Calculated properties

DFT (LDA) predicts that an ultrathin sheet of cadmium chloride (CdCl2) [R-3m] (3-layer) has an ionization potential (IP) of 7.95 eV. DFT-PBE predicts that TiNiGe (100) [Pnma] (6.2 Å slab) has an E_vac − EF of 2.64 eV. DFT-PBE predicts that ScInN2 [P3m1] (remark: doubtful: it includes the strain energy of another functional's geometry) has a formation enthalpy of -0.76 eV atom⁻¹. optB88-vdW predicts that a film with its surfaces parallel to the (11-20) planes of NbSiC2 (around 8 angstroms thick, outermost niobium swapped out for tantalum) has a density of states at the Fermi energy of 0.245 states/eV per atom. DFT-r2SCAN gives Sc2TaNbO8 [I-4] a mh* (harmonic average over directions) of 1.803 mₑ. DFT-r2SCAN gives Cd2ZnS3 [Imm2] a length of lattice vector a of 4.013 Å, a length of lattice vector b of 12.12 Å and a unit-cell edge length c of 5.744 Å. DFT-PBEsol gives HfZrN2 [P-6m2] (remark: doubtful: it includes the strain energy of another functional's geometry) a formation enthalpy of -1.97 eV atom⁻¹. PBE+D3(BJ) gives an ultrathin sheet of Td-tantalum iridium telluride (1 layer thick) an energy of cleavage of 0.60 J m-2. DFT-PBE predicts that zinc blende cadmium selenide (110) (11.0 Å slab) has a mean distance to the closest neighbouring atom of 2.635 Å, a slab thickness between the outermost nuclei of 9.101 Å and a separation of the closest pair of atoms of 2.606 Å. r2SCAN+D3(BJ) gives the (11-20) surface of CdHgSTe [P3m1] (4.4 Å film) a conduction band minimum below the vacuum level of 3.61 eV. DFT-HSE06 predicts that AgHgAsS3 [Cc] has a computed band-gap energy of 2.09 eV. When it is measured, the band gap is 1.9 eV (powder). DFT-r2SCAN predicts that N substituting for C in Nb2CP [P63/mmc] (1 in 8) has a N(E) within ~0.4 eV of EF of 0.347 states/eV per atom.